With PET-OMat-S (machine-learned potential), we obtain for Heusler Co2MnSi (Fm-3m) an isotropic shear modulus μ (Hill approximation) of 96.44 GPa, a polycrystalline Young's modulus (Hill) of 250.7 GPa, a C11 of 280.1 GPa, a C12 of 173.3 GPa, a C44 of 143.2 GPa and a Hill-averaged Poisson ratio of 0.300. With PET-OMat-S (machine-learned potential), we obtain for Ge3C (P63mc) an isotropic shear modulus μ (Hill approximation) of 45.01 GPa, a polycrystalline Young's modulus (Hill) of 114.0 GPa, a C11 of 126.7 GPa, a C12 of 46.54 GPa, a C13 of 53.51 GPa and a C33 of 183.3 GPa. With PET-OMat-S (machine-learned potential), we obtain for Cd2AsCl (P3m1) an isotropic shear modulus μ (Hill approximation) of 8.05 GPa, a polycrystalline Young's modulus (Hill) of 21.70 GPa, a C11 of 55.46 GPa, a C12 of 35.26 GPa, a C13 of 11.17 GPa and a C33 of 23.13 GPa. With GFN1-xTB (tight binding), we obtain for 2H-GaP an isotropic shear modulus μ (Hill approximation) of 39.51 GPa, a polycrystalline Young's modulus (Hill) of 99.57 GPa, an E − E_ZB of 7.11 meV/atom, a Hill-averaged Poisson ratio of 0.260, a H_V (empirical estimate) of 5.967 GPa and a longitudinal wave velocity of the polycrystalline aggregate of 5.729 km s⁻¹. In the lab, GaP (F-43m) shows a shear modulus of 56.5 GPa, a Young's modulus of 139 GPa (polycrystal, 298 K), a Poisson's ratio of 0.31 (single crystal), a Knoop hardness of 8.24 GPa and a longitudinal speed of sound of 6.33 km/s. Calculations on the tantalum tin carbide TaSnC2 (P-4m2) with MACE-MPA-0 (machine-learned potential) yield an isotropic shear modulus μ (Hill approximation) of 35.55 GPa, a polycrystalline Young's modulus (Hill) of 96.61 GPa, a C11 of 189.0 GPa, a C12 of 75.78 GPa, a C13 of 92.54 GPa and a C33 of 136.1 GPa. With DFT (LDA), we obtain for PtSSe (P21/m) an isotropic shear modulus μ (Hill approximation) of 45.67 GPa, a polycrystalline Young's modulus (Hill) of 113.9 GPa and a Hill-averaged Poisson ratio of 0.247. With WC, we obtain for MgZnO2 (R-3m) an isotropic shear modulus μ (Hill approximation) of 94.68 GPa, a polycrystalline Young's modulus (Hill) of 239.0 GPa and a relative total energy (Pmn21 phase taken as zero) of -118.8 meV/atom. Calculations on In3P2Sb (Imm2) with PET-OMat-S (machine-learned potential) yield an isotropic shear modulus μ (Hill approximation) of 26.48 GPa, a polycrystalline Young's modulus (Hill) of 67.23 GPa, a Hill-averaged Poisson ratio of 0.269, a H_V (empirical estimate) of 3.999 GPa, a longitudinal wave velocity of the polycrystalline aggregate of 4.114 km s⁻¹ and a polycrystalline transverse sound velocity of 2.311 km s⁻¹. Calculations on Pt8GeSi7 (Pm) with MACE-MPA-0 (machine-learned potential) yield an isotropic shear modulus μ (Hill approximation) of 62.92 GPa and a polycrystalline Young's modulus (Hill) of 169.8 GPa. With SevenNet-0+D3(BJ) (machine-learned potential), we obtain for the potassium lanthanum titanium oxide KLaTi2O6 (Amm2) an isotropic shear modulus μ (Hill approximation) of 69.22 GPa, a polycrystalline Young's modulus (Hill) of 179.5 GPa, a Hill-averaged Poisson ratio of 0.297, a longitudinal wave velocity of the polycrystalline aggregate of 6.839 km s⁻¹, a polycrystalline transverse sound velocity of 3.676 km s⁻¹ and a θ_D from the mean sound velocity of 534.0 K. Calculations on Ag (Fm-3m) with SevenNet-l3i5 (machine-learned potential) yield an isotropic shear modulus μ (Hill approximation) of 21.60 GPa, a polycrystalline Young's modulus (Hill) of 60.15 GPa, a C11 of 111.1 GPa, a C12 of 84.28 GPa and a C44 of 29.72 GPa. Experimentally, it has a shear modulus of 29 GPa (fcc), a Young's modulus of 75.8 GPa (fcc), a C11 of 119 GPa (single crystal), a C12 of 94 GPa (fcc, single crystal) and a C44 of 46 GPa (fcc, single crystal). Calculations on NiAs-type AlAs with MACE-MPA-0 (machine-learned potential) yield an isotropic shear modulus μ (Hill approximation) of 34.79 GPa, a polycrystalline Young's modulus (Hill) of 91.33 GPa, a relative total energy (Pa-3 phase taken as zero) of 106.1 meV/atom, a Hill-averaged Poisson ratio of 0.313, a longitudinal wave velocity of the polycrystalline aggregate of 5.290 km s⁻¹ and a polycrystalline transverse sound velocity of 2.762 km s⁻¹. Experimentally, AlAs (F-43m) has a shear modulus of 44 GPa, a Young's modulus of 116 GPa and a longitudinal speed of sound of 5.7 km/s (approximate, derived from GaAs/AlAs superlattice line frequencies with elastic model, along growth axis, Raman folded acoustic phonons). Experimentally, AlAs (zincblende, F-43m) has a Poisson's ratio of 0.3. Calculations on the calcium lead antimonide CaPb2Sb2 (P-3m1) with DFT-PBEsol yield an isotropic shear modulus μ (Hill approximation) of 5.34 GPa, a polycrystalline Young's modulus (Hill) of 15.30 GPa, a C11 of 47.25 GPa, a C12 of 44.06 GPa, a C13 of 28.16 GPa and a C33 of 48.59 GPa. Calculations on In3Al5Sb8 (P3m1) with PET-MAD-S 1.6 (machine-learned potential) yield an isotropic shear modulus μ (Hill approximation) of 24.54 GPa, a polycrystalline Young's modulus (Hill) of 62.96 GPa, a C11 of 84.86 GPa, a C12 of 34.11 GPa, a C13 of 24.91 GPa and a C33 of 97.60 GPa. With MACE-MPA-0 (machine-learned potential), we obtain for Mg6S3SeTe2 (Pmm2) an isotropic shear modulus μ (Hill approximation) of 17.10 GPa, a polycrystalline Young's modulus (Hill) of 45.74 GPa, a Hill-averaged Poisson ratio of 0.337, a longitudinal wave velocity of the polycrystalline aggregate of 4.900 km s⁻¹, a polycrystalline transverse sound velocity of 2.428 km s⁻¹ and a θ_D from the mean sound velocity of 268.9 K. With PET-OMAD-S (machine-learned potential), we obtain for the yttrium indium nitride YIn3N4 (Pm-3m) an isotropic shear modulus μ (Hill approximation) of 100.2 GPa, a polycrystalline Young's modulus (Hill) of 248.3 GPa, a C11 of 277.9 GPa, a C12 of 98.98 GPa, a C44 of 108.1 GPa and a Hill-averaged Poisson ratio of 0.239. Calculations on Al2AsBi (P3m1) (on the lattice of Al2AsSb) with PET-OMat-S (machine-learned potential) yield an isotropic shear modulus μ (Hill approximation) of 26.38 GPa, a polycrystalline Young's modulus (Hill) of 69.46 GPa, a C11 of 98.08 GPa, a C12 of 47.67 GPa, a C13 of 39.86 GPa and a C33 of 118.1 GPa. With PET-MAD-S 1.6+D3(BJ) (machine-learned potential), we obtain for ZnBAlS4 (I-4) an isotropic shear modulus μ (Hill approximation) of 35.44 GPa, a polycrystalline Young's modulus (Hill) of 90.68 GPa, a C11 of 102.1 GPa, a C12 of 39.39 GPa, a C13 of 60.21 GPa and a C33 of 94.59 GPa. With PET-OMat-S (machine-learned potential), we obtain for Pb3Mg2S3Se2 (R3m) an isotropic shear modulus μ (Hill approximation) of 27.41 GPa, a polycrystalline Young's modulus (Hill) of 70.23 GPa, a C11 of 79.43 GPa, a C12 of 37.06 GPa, a C13 of 38.92 GPa and a C33 of 94.57 GPa. Calculations on ScInN2 (P4/mmm) with DFT-PBEsol yield an isotropic shear modulus μ (Hill approximation) of 120.8 GPa, a polycrystalline Young's modulus (Hill) of 300.2 GPa, a C11 of 381.9 GPa, a C12 of 83.35 GPa and a C13 of 127.2 GPa. With DFT-PBEsol, we obtain for HgMg2SeTe2 (I-4m2) (on the lattice of Cd2HgSeTe2) an isotropic shear modulus μ (Hill approximation) of 13.97 GPa, a polycrystalline Young's modulus (Hill) of 37.04 GPa, a C11 of 59.87 GPa, a C12 of 20.03 GPa and a C13 of 29.43 GPa. With PET-OMat-S (machine-learned potential), we obtain for the zirconium vanadium nitride Zr4VN5 (R-3m) an isotropic shear modulus μ (Hill approximation) of 128.2 GPa, a polycrystalline Young's modulus (Hill) of 326.0 GPa, a C11 of 389.9 GPa, a C12 of 145.2 GPa, a C13 of 171.7 GPa and a C33 of 384.1 GPa. Calculations on Ga4P2AsSb (R3m) (on the lattice of In4P2AsSb) with GFN1-xTB (tight binding) yield an isotropic shear modulus μ (Hill approximation) of 11.32 GPa, a polycrystalline Young's modulus (Hill) of 29.82 GPa, a C11 of 40.95 GPa, a C12 of 31.60 GPa, a C13 of 8.42 GPa and a C33 of 66.19 GPa. With PET-MAD-S 1.6 (machine-learned potential), we obtain for Al4In2N5P (P3m1) an isotropic shear modulus μ (Hill approximation) of 60.09 GPa, a polycrystalline Young's modulus (Hill) of 159.4 GPa, a C11 of 239.6 GPa, a C12 of 103.1 GPa, a C13 of 99.05 GPa and a C33 of 300.1 GPa. With SevenNet-l3i5 (machine-learned potential), we obtain for InAl2P3 (P3m1) an isotropic shear modulus μ (Hill approximation) of 36.84 GPa, a polycrystalline Young's modulus (Hill) of 93.58 GPa, a C11 of 120.7 GPa, a C12 of 40.84 GPa, a C13 of 35.41 GPa and a C33 of 147.6 GPa. Calculations on the hafnium titanium sulfide HfTiS4 (P-3m1) with PBE+D3(BJ) yield an isotropic shear modulus μ (Hill approximation) of 31.80 GPa, a polycrystalline Young's modulus (Hill) of 76.43 GPa, a C11 of 148.6 GPa, a C12 of 28.25 GPa, a C13 of 9.02 GPa and a C33 of 50.90 GPa. With SevenNet-0 (machine-learned potential), we obtain for Cu (Fm-3m) an isotropic shear modulus μ (Hill approximation) of 37.86 GPa, a polycrystalline Young's modulus (Hill) of 104.4 GPa, a C11 of 175.9 GPa, a C12 of 126.6 GPa and a C44 of 50.52 GPa. As measured, it has a shear modulus of 48 GPa (fcc), a Young's modulus of 124 GPa (bulk), a C11 of 168 GPa (fcc, single crystal, 298 K), a C12 of 121 GPa (fcc, single crystal, 298 K) and a C44 of 75 GPa (from elastic measurements). Calculations on cubic SrHfO3 (Pm-3m) (at 4.5 GPa) with MACE-MPA-0 (machine-learned potential) yield an isotropic shear modulus μ (Hill approximation) of 104.1 GPa, a polycrystalline Young's modulus (Hill) of 262.4 GPa, a C11 of 371.2 GPa, a C12 of 88.39 GPa, a C44 of 84.63 GPa and a Hill-averaged Poisson ratio of 0.261. When SrHfO3 (orthorhombic perovskite, Pnma) at ambient pressure is measured, the shear modulus is 87.9 GPa (ceramic, 298 K, 91% dense, ultrasonic pulse-echo) and the Young's modulus is 220 GPa (ceramic, 298 K, 91% dense, ultrasonic pulse-echo). With EAM (force field), we obtain for fcc Fe (Fm-3m) (remark: not the ground state) an isotropic shear modulus μ (Hill approximation) of 28.67 GPa, a polycrystalline Young's modulus (Hill) of 78.58 GPa, a C11 of 105.6 GPa, a C12 of 98.77 GPa, a C44 of 80.01 GPa and a Hill-averaged Poisson ratio of 0.370. Measurements on it find a Young's modulus of 120 GPa (austenite (fcc), 1185 K, dynamic technique), a C11 of 154 GPa (fcc, 1428 K), a C12 of 122 GPa (fcc, 1428 K) and a C44 of 77 GPa (fcc, 1428 K). Measurements on Fe (Im-3m) find a shear modulus of 81.6 GPa (293 K, soft). Measurements on Fe (bcc, Im-3m) find a Poisson's ratio of 0.293. Calculations on SnGe (F-43m) with DFT (r2SCAN) yield an isotropic shear modulus μ (Hill approximation) of 36.02 GPa, a polycrystalline Young's modulus (Hill) of 88.86 GPa, a relative total energy (Pmma phase taken as zero) of -42.48 meV/atom, a Hill-averaged Poisson ratio of 0.233, a H_V (empirical estimate) of 5.439 GPa and a longitudinal wave velocity of the polycrystalline aggregate of 4.332 km s⁻¹. Calculations on zincblende HgTe with DFT (r2SCAN) yield an isotropic shear modulus μ (Hill approximation) of 13.68 GPa, a polycrystalline Young's modulus (Hill) of 36.83 GPa, a C11 of 50.23 GPa, a C12 of 34.91 GPa, a C44 of 20.15 GPa and a Hill-averaged Poisson ratio of 0.347. In experiments on HgTe (F-43m), the shear modulus is 14.7 GPa, the Young's modulus is 39.4 GPa (290 K, Hill average from single-crystal stiffnesses), the C11 is 53.6 GPa (cubic), the C12 is 36.76 GPa (single crystal, 290 K, ultrasonic), the C44 is 21.1 GPa (zinc blende, 300 K) and the Poisson's ratio is 0.35 (290 K, Hill average from single-crystal stiffnesses). With DFT (LDA), we obtain for the rubidium lead bromide RbPbBr3 (Pm-3m) (at 2 GPa) an isotropic shear modulus μ (Hill approximation) of 9.71 GPa, a polycrystalline Young's modulus (Hill) of 26.59 GPa, a C11 of 82.73 GPa, a C12 of 9.30 GPa and a C44 of 2.15 GPa.